Calculated properties

Formula; Symmetry; Case; Method; Result; measured
TiPdSi2; Pmn21; -1.5% biaxial strain in the (001) plane; PBE; "unit-cell edge length a 3.857 angstrom; b lattice parameter 5.785 angstrom; lattice constant c 5.149 angstrom; crystallographic density D_x 6.083 g/cc; mean nearest-neighbor separation 2.526 angstrom; minimum first-shell coordination distance d_min of Ti 2.577 angstrom"; -
TiNbO4; I-4m2; -; r2SCAN; "unit-cell edge length a 3.906 angstrom; lattice constant c 9.759 angstrom; crystallographic density D_x 4.569 g/cc; mean nearest-neighbor separation 1.997 angstrom; minimum first-shell coordination distance d_min of Ti 2.000 angstrom; distance from titanium to the furthest atom in its first coordination sphere 2.031 angstrom"; -
NaH2OCl; Cmcm; P = 4.5 GPa; PBEsol; "unit-cell edge length a 7.648 angstrom; b lattice parameter 7.786 angstrom; lattice constant c 7.991 angstrom; crystallographic density D_x 2.134 g/cc; mean nearest-neighbor separation 1.454 angstrom; minimum first-shell coordination distance d_min of O 0.995 angstrom"; -
Ca2TiSiO6; P4/mmm; -1.5% [001] uniaxial strain; PBE; "unit-cell edge length a 5.277 angstrom; lattice constant c 3.756 angstrom; crystallographic density D_x 4.003 g/cc; mean nearest-neighbor separation 1.980 angstrom; minimum first-shell coordination distance d_min of Si 1.778 angstrom; distance from silicon to the furthest atom in its first coordination sphere 1.878 angstrom"; -
ordered Ge0.5Si0.5O2; C2221; under biaxial strain of -0.5% in the (010) plane; PBEsol; "unit-cell edge length a 7.030 angstrom; b lattice parameter 7.080 angstrom; lattice constant c 6.972 angstrom; crystallographic density D_x 3.153 g/cc; mean nearest-neighbor separation 1.648 angstrom; minimum first-shell coordination distance d_min of Si 1.628 angstrom"; -
In2PO5; P-1; under biaxial strain of -1.5% in the (001) plane; PBEsol; "unit-cell edge length a 5.177 angstrom; b lattice parameter 6.278 angstrom; lattice constant c 6.862 angstrom; crystallographic density D_x 5.743 g/cc; mean nearest-neighbor separation 1.766 angstrom; minimum first-shell coordination distance d_min of O 1.533 angstrom"; In2PO5 (P-1): a = 5.22, b = 6.322, c = 6.789 Å (crystal structure determination, on the paper's own axes)
Cd2SSe; R3m; +3% biaxial strain in the (0001) plane; PBEsol; "unit-cell edge length a 4.327 angstrom; lattice constant c 20.08 angstrom; crystallographic density D_x 5.140 g/cc; mean nearest-neighbor separation 2.571 angstrom; minimum first-shell coordination distance d_min of S 2.529 angstrom; distance from sulfur to the furthest atom in its first coordination sphere 2.588 angstrom"; -
ordered In0.75Ga0.25N; Pm; -; r2SCAN; "unit-cell edge length a 5.591 angstrom; b lattice parameter 3.447 angstrom; lattice constant c 6.004 angstrom; crystallographic density D_x 6.749 g/cc; mean nearest-neighbor separation 2.052 angstrom; conventional-cell β 90.09 deg"; -
ordered Ba0.5Sr0.5Ti0.5Hf0.5O3; I-4; -; PBEsol; "unit-cell edge length a 5.681 angstrom; lattice constant c 8.071 angstrom; crystallographic density D_x 6.979 g/cc; mean nearest-neighbor separation 2.130 angstrom; minimum first-shell coordination distance d_min of Ti 1.967 angstrom; distance from titanium to the furthest atom in its first coordination sphere 1.970 angstrom"; -
InCuH2O2; C2; P = 4 GPa; PBEsol; "unit-cell edge length a 8.223 angstrom; b lattice parameter 5.397 angstrom; lattice constant c 2.808 angstrom; crystallographic density D_x 5.659 g/cc; mean nearest-neighbor separation 1.365 angstrom; minimum first-shell coordination distance d_min of H 0.989 angstrom"; -
CsI; Fm-3m; -; PBEsol; "unit-cell edge length a 7.632 angstrom; crystallographic density D_x 3.882 g/cc; mean nearest-neighbor separation 3.816 angstrom; minimum first-shell coordination distance d_min of Cs 3.816 angstrom; distance from cesium to the furthest atom in its first coordination sphere 3.816 angstrom"; "a = 7.66 Å (β, rock-salt); CsI (Pm-3m): density 4.51 g/cm³ (298 K, unactivated)"
ordered Y3Sc0.5In0.5N4; C2/m; +3% [100] uniaxial strain; r2SCAN; "unit-cell edge length a 22.91 angstrom; b lattice parameter 3.396 angstrom; lattice constant c 5.902 angstrom; crystallographic density D_x 5.854 g/cc; mean nearest-neighbor separation 2.401 angstrom; minimum first-shell coordination distance d_min of Y 2.390 angstrom"; -
Nb3W3C5; Cm; +2.4% [100] uniaxial strain; PBE; "unit-cell edge length a 5.540 angstrom; b lattice parameter 9.386 angstrom; lattice constant c 5.361 angstrom; crystallographic density D_x 11.31 g/cc; mean nearest-neighbor separation 2.120 angstrom; minimum first-shell coordination distance d_min of W 2.060 angstrom"; -
Ga5As3Sb2; Cm; -1.5% biaxial strain in the (001) plane; PBE; "unit-cell edge length a 13.72 angstrom; b lattice parameter 4.144 angstrom; lattice constant c 10.32 angstrom; crystallographic density D_x 5.266 g/cc; mean nearest-neighbor separation 2.522 angstrom; minimum first-shell coordination distance d_min of As 2.486 angstrom"; -
TiW4; C2/m; -1.5% [010] uniaxial strain; PBE; "unit-cell edge length a 13.10 angstrom; b lattice parameter 4.421 angstrom; lattice constant c 2.791 angstrom; crystallographic density D_x 16.26 g/cc; mean nearest-neighbor separation 2.712 angstrom; minimum first-shell coordination distance d_min of Ti 2.736 angstrom"; -
Fe3Co5; Pmm2; -; PBE; "unit-cell edge length a 2.827 angstrom; b lattice parameter 4.009 angstrom; lattice constant c 8.033 angstrom; crystallographic density D_x 8.430 g/cc; mean nearest-neighbor separation 2.429 angstrom; minimum first-shell coordination distance d_min of Fe 2.405 angstrom"; -